{"formula": "zincblende mercury telluride", "case": "4 GPa", "experiment": "HgTe (F-43m) at ambient pressure: band gap = 0.0 eV (300 K)", "xc": "GGA-PBEsol", "theoretical band gap [eV]": 0.00}
{"formula": "AgF5Li4", "sg": "I4/mmm, #139", "xc": "optB88-vdW", "theoretical band gap [eV]": 0.51}
{"formula": "ZnSnN2 (zinc tin nitride)", "sg": "Ima2, #46", "xc": "GGA-PBE", "theoretical band gap [eV]": 0.00}
{"formula": "GePSbZn2", "sg": "P4mm, #99", "case": "1.5 GPa", "xc": "GGA-PBE", "theoretical band gap [eV]": 0.00}
{"formula": "GaInN2", "sg": "P3m1, #156", "experiment": "In0.5Ga0.5N (alloy, wurtzite, P63mc): band gap = 1.75 eV (film, 295 K, optical absorption)", "xc": "HSE", "theoretical band gap [eV]": 1.26}
{"formula": "MnF2 (manganese(II) fluoride)", "case": "two-dimensional (2D) nanosheet", "xc": "PBEsol+U", "theoretical band gap [eV]": 3.23}
{"formula": "FePt3", "sg": "Pm-3m, #221", "case": "in the unit cell of Ni3Fe", "xc": "LAK", "theoretical band gap [eV]": 0.00}
{"formula": "GaIn3P4", "sg": "P-43m, #215", "case": "-2.4% [110] uniaxial strain", "experiment": "In0.75Ga0.25P (P63mc): band gap = 1.6 eV (nanostructure, 10 K, photoluminescence assigned to band-to-band emission)", "xc": "GW (G0W0 from PBE)", "theoretical band gap [eV]": 1.30}
{"formula": "ZrSiTe (zirconium silicon telluride)", "sg": "P4/nmm, #129", "xc": "HSE", "theoretical band gap [eV]": 0.00}
{"formula": "O5TaV", "sg": "P2/m, #10", "case": "in the unit cell of TaNbO5", "xc": "r²SCAN", "theoretical band gap [eV]": 0.30}
{"formula": "wurtzite indium nitride", "sg": "P6_3mc, #186", "experiment": "band gap = 0.7 eV (approximate)", "xc": "PBEsol0", "theoretical band gap [eV]": 1.32}
{"formula": "WMoSe4", "sg": "P-6m2", "case": "+1.5% biaxial strain in the (0001) plane", "experiment": "Mo0.5W0.5Se2 (monolayer, P63/mmc): optical gap = 1.63 eV (monolayer, 12 K, photoluminescence)", "xc": "HSE06@PBE", "theoretical band gap [eV]": 1.18}
{"formula": "CO2 (carbon dioxide)", "sg": "P6_222, #180", "xc": "HSE03", "theoretical band gap [eV]": 8.24}
{"formula": "GeC (germanium carbide)", "sg": "Pm, #6", "xc": "GGA-PBE", "theoretical band gap [eV]": 0.00}
{"formula": "HfO8Zr3", "sg": "Pmm2, #25", "case": "under biaxial strain of +1.5% in the (010) plane", "xc": "PBE0@PBE", "theoretical band gap [eV]": 6.85}
{"formula": "GeSi3", "sg": "Cmcm, #63", "xc": "WC", "theoretical band gap [eV]": 0.40}
{"formula": "Hg (mercury)", "sg": "P6/mmm, #191", "case": "-1.6% [0001] uniaxial strain", "experiment": "unstrained Hg (solid): band gap = 0 eV (a metal, no gap)", "xc": "WC", "theoretical band gap [eV]": 0.00}
{"formula": "GaN3Sc2", "sg": "Immm, #71", "case": "20 GPa", "xc": "LDA", "theoretical band gap [eV]": 0.69}
{"formula": "Ga2S3SeTl2", "sg": "Pm, #6", "xc": "HSE06@PBE", "theoretical band gap [eV]": 1.66}
{"formula": "wurtzite silicon carbide", "experiment": "band gap = 3.2 eV (2H)", "xc": "GW (G0W0 from PBE)", "theoretical band gap [eV]": 3.08}
{"formula": "GaAlBN3", "sg": "P3m1", "case": "at 9 GPa", "xc": "LAK", "theoretical band gap [eV]": 3.80}
{"formula": "HfTiO4 (hafnium titanate)", "sg": "P-42_1m, #113", "case": "in the unit cell of HfSnO4", "experiment": "HfTiO4 (orthorhombic, Pbcn): optical gap = 3.42 eV (film, annealed, indirect allowed transition, XPS Hf:Ti 0.38:0.62, optical absorption)", "xc": "r²SCANh", "theoretical band gap [eV]": 3.39}
{"formula": "PbS6SrTi2", "sg": "P4/mmm, #123", "case": "1 GPa", "xc": "GGA-PBEsol", "theoretical band gap [eV]": 0.00}
{"formula": "CdHg2Te4Zn", "sg": "Pmm2, #25", "xc": "optB88-vdW", "theoretical band gap [eV]": 0.00}